Crystal	Space group	System	Functional	Volume [Å³/atom]	experiment
monoclinic Ga2AsP	Cm	-	GFN1-xTB (tight binding)	23.2	-
cubic Co	Fm-3m	-	DFT-PBE	10.9	volume 11.13 Å³/atom (291 K, diffraction)
B2 ZrCu	-	-0.5% [110] uniaxial strain	EAM (force field)	16.7	-
orthorhombic GaIn3P3As	Pmm2	-	DFT-PBEsol	24.6	-
trigonal Te	P3121	ε_biax = +1.6% in the (0001) plane	r2SCAN+D3(BJ)-ATM	35.5	unstrained Te (P3121): volume 33.94 Å³/atom (diffraction)
MgZnSn2O6	R3	-2% biaxial strain in the (0001) plane	PET-OMat-S (machine-learned potential)	11.6	-
rhombohedral BiCd2Br	R-3m	at 2 GPa	DFT-PBE	28.8	-
HfZr2C3	P-3m1	-	DFT-PBE	12.9	-
trigonal AlScN2	P3m1	-	DFT-PBEsol	12.3	-
zircon ThGeO4	-	-	DFT-PBEsol	14.3	volume 14.24 Å³/atom (diffraction)
rock-salt ZnO	Fm-3m	-	SevenNet-l3i5 (machine-learned potential)	10.2	ZnO (P63mc): volume 11.80 Å³/atom (diffraction)
monoclinic Gd2Si2O7	C2/m	-	PBE+U	13.8	Gd2Si2O7 (P-1): volume 12.29 Å³/atom (diffraction)